Computed values

r2SCAN+rVV10 run on SrCaZr2O6 (P4/mmm) finished: theoretical smallest direct gap = 4.184 eV
HSE06 hybrid DFT run on GeBiSbSe4, 2D slab, under an in-plane biaxial strain of -1.2% finished: theoretical smallest direct gap = 0.782 eV
GGA-PBE run on TiVO3 (R3c), +1% biaxial strain in the (10-10) plane finished: theoretical band gap = 0.27 eV
PBEsol+D3 run on Ga2TeSe (R3m), external pressure of 3 GPa finished: volume = 24.5 Å³ per atom
PET-OMAD-S (machine-learned potential) run on HfSiC2 (P63mc) (remark: without LO-TO splitting) finished: highest zone-center phonon = 800 cm⁻¹
GW (G0W0@PBEsol) run on Ga2InN3 (P-3m1) finished: theoretical band gap = 1.23 eV
GGA-PBE run on Bi8Se3S (P3m1), [0001] axis strained uniaxially by +2.4% finished: mean transverse strain = -0.678 %
PBE+D3(BJ) run on ScSb3Se4Te2 (R3m), -2% uniaxial strain along [0001] finished: lattice constant a = 4.067 Å, lattice constant c = 56.19 Å, density = 6.073 g/cm³, mean distance to the nearest neighbour = 2.849 Å, shortest distance from Sc to its first shell of neighbours = 2.674 Å, longest distance from Sc to its first shell of neighbours = 2.829 Å
GGA-PBEsol run on Hf2ZrTiO8 (Pm), [010] axis strained uniaxially by +0.8% finished: energy relative to the unstrained cell = 0.388 meV/atom, uniaxial stress, positive in tension = 1.658 GPa
GGA-PBEsol run on CdHgSe2 (P4/mmm), relaxed from orthorhombic Amm2 finished: density of states within about 0.2 eV of the Fermi level = 0.331 states/eV per atom, mean Fermi velocity = 6.035 10⁵ m/s, energy relative to the P4/mmm structure = 0.00 meV/atom
optB86b-vdW run on cubic BaTiO3 (Pm-3m), biaxially strained by -1.5% in the (001) plane finished: theoretical smallest direct gap = 1.853 eV; vs experiment: unstrained BaTiO3 (Pm-3m): band gap = 3.41 eV (thermal gap from high-temperature equilibrium conductivity (above 600 C), conductivity minimum vs PO2)
DFT-LDA run on L12-ordered CuAu3, same cell size and shape as LiAu3 (remark: doubtful) finished: density of states within about 0.2 eV of the Fermi level = 0.234 states/eV per atom, mean Fermi velocity = 9.001 10⁵ m/s
revPBE run on hcp Zn finished: volume = 14.2 Å³ per atom; vs experiment: volume = 15.21 Å³/atom (diffraction)
GGA-PBEsol run on PbBiFeTiO6 (Imm2), -1.5% biaxial strain in the (100) plane finished: volume = 12.9 Å³ per atom
SevenNet-0 (machine-learned potential) run on Sr2Mn2ZnPb3 (I4mm) finished: lowest optical phonon at the zone centre (negative if imaginary) = 20.91 cm⁻¹
GGA-PBE run on α-Co, under biaxial strain of -4.5% in the (0001) plane, other dimensions fixed finished: mean distance to the nearest neighbour = 2.376 Å, shortest distance from Co to its first shell of neighbours = 2.376 Å, longest distance from Co to its first shell of neighbours = 2.435 Å
PET-OMat-S (machine-learned potential) run on InGaPSb (R3m) (remark: without LO-TO splitting) finished: highest zone-center phonon = 316 cm⁻¹
GGA-PBE run on NbMoN2 (Pmm2) finished: volume = 10.5 Å³ per atom
GGA-PBEsol run on PbSi2C3 (P3m1), external pressure of 3 GPa (remark: without LO-TO splitting) finished: highest zone-center phonon = 886 cm⁻¹
GGA-PBE run on cubic perovskite PbSnO3 (Pm-3m) finished: volume = 14.1 Å³ per atom; vs experiment: PbSnO3 (Fd-3m): volume = 15.39 Å³/atom (diffraction)
PET-OMAD-S (machine-learned potential) run on Li3As (P6_3/mmc) finished: volume = 15.7 Å³ per atom; vs experiment: volume = 16.27 Å³/atom (diffraction)
r2SCAN meta-GGA run on NbW (P4/nmm) finished: lattice constant a = 3.218 Å, lattice constant c = 13.02 Å, density = 13.64 g/cm³, mean distance to the nearest neighbour = 2.782 Å
GGA-PBEsol run on InGa4AlP6 (R3) finished: volume = 21.0 Å³ per atom
GGA-PBEsol run on CsNa3S2 (C2/m) (remark: without LO-TO splitting) finished: highest zone-center phonon = 261 cm⁻¹
r2SCAN meta-GGA run on SiGe (R3m) finished: electron effective mass = 0.25 electron masses
vdW-DF-cx run on PtCu2 (P-3m1) finished: volume = 13.0 Å³ per atom
GGA-PBEsol run on FeNiB2 (Amm2), +2% uniaxial strain along [010] finished: lattice constant a = 2.965 Å, lattice constant b = 2.909 Å, lattice constant c = 7.241 Å, density = 7.241 g/cm³, mean distance to the nearest neighbour = 1.940 Å, shortest distance from Ni to its first shell of neighbours = 2.061 Å
mBJ run on PbBi2ZrO6 (R32), external pressure of 6 GPa finished: electron effective mass = 2.58 electron masses
PET-OMat-S (machine-learned potential) run on VW (R-3m) finished: volume = 15.2 Å³ per atom
PBE+D3(BJ) run on CdTeMoO6 (P-42_1m) finished: lowest optical phonon at the zone centre (negative if imaginary) = 45.33 cm⁻¹
PET-OMat-S (machine-learned potential) run on Ruddlesden–Popper Sr3Ti2O7 (I4/mmm), -2.4% uniaxial strain along [110], other dimensions held finished: energy relative to the unstrained cell = 6.404 meV/atom, uniaxial stress, positive in tension = -6.627 GPa
SevenNet-l3i5 (machine-learned potential) run on alarsite (AlAsO4) finished: elastic constant C44 = 32.09 GPa, Poisson's ratio (Hill average) = 0.188, longitudinal speed of sound in a polycrystal = 4.457 km/s, transverse speed of sound in a polycrystal = 2.762 km/s, elastic Debye temperature = 371.8 K